Calculated properties

formula, space group, expt., theory, remark, highest zone-center phonon frequency [cm-1]
AgAlO2, "P6_3/mmc, #194", "AgAlO2 (3-layer polytype, R-3m): highest zone-centre phonon = 711 cm⁻¹ (powder, Raman)", PET-OMAD-S (machine-learned potential), without LO-TO splitting, 761